compound & symmetry & system & theory & remark & result & measured \\
\hline
HfZr$_{3}$S$_{2}$Se$_{4}$Te$_{2}$ & - & 2D slab & r²SCAN+rVV10 & doubtful: it includes the strain energy of another functional's geometry & energy of mixing from Hf2SSe2Te and Zr2SSe2Te as such sheets -0.070 meV/atom & - \\
cobalt copper gallium arsenide (CoCuGaAs) & Pmn2$_{1}$, orthorhombic & Hg replacing Ga (Hg$_{\mathrm{Ga}}$), 1 in 8 & DFT-PBE & - & lattice constant a 3.320 Å; lattice constant b 5.870 Å; lattice constant c 5.943 Å; mean distance from the doped site to its 8 nearest neighbours 2.774 Å; change in volume per atom 1.585 % & - \\
WPO$_{5}$ & P4/nmm, tetragonal & - & DFT-PBE & doubtful & density of states within about 0.4 eV of the Fermi level 0.374 states/eV per atom & - \\
wolframite nickel(II) tungstate & - & (001)-oriented surface, 9.8 Å film & DFT-PBEsol & not the ground state & electron affinity 5.93 eV & - \\
TiMo2 & Fmmm & (010) surface, 9.1 Å film & DFT-PBE & - & surface energy 2.36 J/m² & - \\
tungsten molybdenum tin telluride (WMo$_{2}$SnTe$_{8}$) & Pm, monoclinic & - & MACE-MPA-0 (machine-learned potential) & doubtful: it includes the strain energy of another functional's geometry & formation energy -0.08 eV per atom & - \\
B2 CoAl & Pm-3m & (110) surface, 12.0 Å film & DFT-PBE & doubtful: it includes the strain energy of another functional's geometry & surface energy 2.14 J/m² & - \\
rock-salt PbTe & Fm-3m & (001) surface, 16.4 Å film & PBE+SOC & doubtful: it includes the strain energy of another functional's geometry & surface energy 0.16 J/m² & - \\
orthorhombic lanthanum dititanate & Cmc2$_{1}$, orthorhombic & Nb replacing Ti (Nb$_{\mathrm{Ti}}$) (site 2 of 2), 1 in 8 & DFT-r2SCAN & - & lattice constant a 3.943 Å; lattice constant b 25.71 Å; lattice constant c 5.554 Å; mean distance from the doped site to its 5 nearest neighbours 1.974 Å; change in volume per atom 0.845 % & - \\
Pd$_{2}$Ni$_{2}$GeSi$_{3}$ & Pm, monoclinic & - & DFT-PBE & - & density of states within about 0.4 eV of the Fermi level 0.316 states/eV per atom & - \\
ZrTaSi4 & F222 & - & DFT-PBEsol & - & lattice constant a 4.925 Å; lattice constant b 8.433 Å; lattice constant c 8.771 Å; density 7.011 g/cm³; mean distance to the nearest neighbour 2.590 Å; shortest distance between two atoms 2.565 Å & - \\
cobalt nickel cadmium nitride (Co$_{3}$Ni$_{3}$Cd$_{2}$N$_{2}$) & Pmmm, orthorhombic & - & DFT-PBEsol & - & formation energy -0.09 eV per atom & - \\
Cd2Zn2S3Te & P3m1 & - & DFT-PBEsol & doubtful & elastic constant C44 16.49 GPa; Poisson's ratio (Hill average) 0.364; longitudinal speed of sound in a polycrystal 4.022 km/s; transverse speed of sound in a polycrystal 1.858 km/s; elastic Debye temperature 216.3 K & - \\
WRe$_{2}$ intermetallic & P$\bar{3}$m1, trigonal & neutral W vacancy (V$_{\mathrm{W}}$), 24-atom cell & DFT-PBEsol & - & density of states within about 0.4 eV of the Fermi level 0.883 states/eV per atom & - \\
scandium gallium aluminum nitride (ScGa$_{3}$Al$_{2}$N$_{6}$) & Cm, monoclinic & C replacing N (C$_{\mathrm{N}}$) (next to 2 Ga and 2 Sc), 8.33% C & DFT-r2SCAN & - & net spin moment of the cell 0.999 μB; largest spin moment on one atom 0.388 μB & - \\
Ge$_{4}$H & - & 2D slab & DFT-PBE & - & work function 4.31 eV & - \\
wurtzite AlAs & P63mc & (10-10) surface, 3.5 Å film & DFT (LDA) & - & electron affinity 3.39 eV & AlAs (zincblende, F-43m): electron affinity 3.5 eV (298 K) \\
FeNi4 & I4/m & neutral Fe-on-Ni antisite, 30-atom cell, Fe-rich & DFT-PBE & - & formation energy -0.12 eV & - \\
Cd$_{4}$Mg$_{3}$HgS$_{4}$Se$_{4}$ & P3m1, trigonal & - & DFT-PBE & - & hole mass (harmonic mean over directions) 0.365 m_e & - \\
InGaS3 & R3c & - & PET-OMAD-S (machine-learned potential) & - & elastic constant C44 15.43 GPa; Poisson's ratio (Hill average) 0.353; longitudinal speed of sound in a polycrystal 4.932 km/s; transverse speed of sound in a polycrystal 2.351 km/s; elastic Debye temperature 290.5 K & - \\
B1 lead sulphide & - & - & DFT-PBE & - & volume 27.2 Å³ per atom & volume 25.91 Å³/atom (150 K, diffraction) \\
barium monosilicide & Cmcm, orthorhombic & (100)-oriented surface, 5.0 Å film & r²SCAN+D3(BJ) & doubtful: it includes the strain energy of another functional's geometry & surface energy 0.85 J/m² & - \\
Be$_{3}$Zn$_{3}$S$_{4}$Se$_{2}$ & Cm, monoclinic & - & DFT-PBE & - & shortest distance between two atoms 2.091 Å & - \\
ordered Ge$_{0.375}$Si$_{0.625}$ & Cmm2, orthorhombic & Ga replacing Si (Ga$_{\mathrm{Si}}$) (site 2 of 3), 10% Ga & DFT-PBE & - & lattice constant a 7.892 Å; lattice constant b 7.928 Å; lattice constant c 5.612 Å; mean distance from the doped site to its 4 nearest neighbours 2.435 Å; change in volume per atom 1.274 % & - \\